| Crystal | Symmetry | Case | Functional | Volume per atom [Å^3/atom] | experiment |
|---|---|---|---|---|---|
| ScTaC2 | R-3m | ε_biax = -0.8% in the (0001) plane | DFT (PBE) | 11.6 | - |
| KInP2S7 | C2 | ε_biax = -1.5% in the (010) plane | MACE-MPA-0 (machine-learned potential) | 26.0 | unstrained KInP2S7 (C2): volume 24.74 Å³/atom (diffraction) |
| MgCaO2 | P3m1 | - | MACE-MPA-0 (machine-learned potential) | 15.2 | - |
| C2S | P21/c | - | DFT (PBEsol) | 13.4 | volume 12.32 Å³/atom (diffraction) |
| Hf3Ti2Ga3 | P63/mcm | ε_biax = -1.2% in the (0001) plane | PET-OMAD-S (machine-learned potential) | 17.4 | - |
| cubic dirubidium hexafluoromanganate | - | ε_biax = +0.8% in the (111) plane | PET-OMat-S+D3(BJ) (machine-learned potential) | 17.7 | unstrained Rb2MnF6 (Fm-3m): volume 16.64 Å³/atom (diffraction) |
| ordered AlAs0.75Sb0.25 | Cm | ε_biax = +4.5% in the (010) plane | GFN1-xTB (tight binding) | 23.9 | - |
| NaNbN2 | R-3m | - | DFT (PBEsol) | 11.8 | - |
| CsB2C6 | Amm2 | - | PET-OMat-S (machine-learned potential) | 15.9 | - |
| cubic lanthanum aluminum oxide | Pm-3m | ε_biax = +0.8% in the (001) plane | r2SCAN+rVV10 | 10.9 | unstrained LaAlO3 (Pm-3m): volume 11.11 Å³/atom (diffraction) |
| ZrRu3C | Pm-3m | - | DFT (PBEsol) | 13.3 | - |
| ordered NbAs0.5P0.5 | Imm2 | uniaxial strain ε = +1.5% along [010] | PET-OMAD-S (machine-learned potential) | 16.4 | - |
| InGaSe2Te | R3m | 1 GPa | DFT-LDA | 23.5 | - |
| rock-salt CaO | Fm-3m | at 12 GPa | PET-OMAD-S (machine-learned potential) | 12.4 | CaO (Fm-3m) at ambient pressure: volume 13.92 Å³/atom (300 K, diffraction) |
| Zn5Se4Te | I-4m2 | - | r2SCAN meta-GGA | 23.8 | - |
| NiAs-type nickel monosulfide | - | ε_biax = +2.4% in the (0001) plane | DFT-LDA | 12.7 | unstrained NiS (P63/mmc): volume 13.71 Å³/atom (300 K, diffraction) |
| PdSeS | P21/c | ε_biax = -0.8% in the (010) plane | DFT (PBEsol) | 20.2 | - |
| lead difluoride | Fm-3m | - | BLYP | 18.8 | volume 18.02 Å³/atom (diffraction) |
| ZrSi3O8 | C222 | - | MACE-MPA-0 (machine-learned potential) | 10.2 | - |
| rutile titania | P42/mnm | ε_biax = +0.75% in the (001) plane | GFN1-xTB (tight binding) | 9.4 | unstrained TiO2 (P42/mnm): volume 10.41 Å³/atom (diffraction) |
| ThCr2Si2-type LaCo2P2 | - | ε_biax = +2% in the (110) plane | SevenNet-l3i5 (machine-learned potential) | 16.3 | - |
| ordered Zr0.5Ti0.5Si2 | P2/c | - | SevenNet-0 (machine-learned potential) | 15.4 | - |
| In3Al3PAs5 | Cm | -3% uniaxial strain along [001] | PET-MAD-S 1.6 (machine-learned potential) | 24.7 | - |
| rock-salt lead(II) telluride | Fm-3m | uniaxial strain ε = -1% along [001] | revPBE | 35.9 | unstrained PbTe (Fm-3m): volume 33.73 Å³/atom (diffraction) |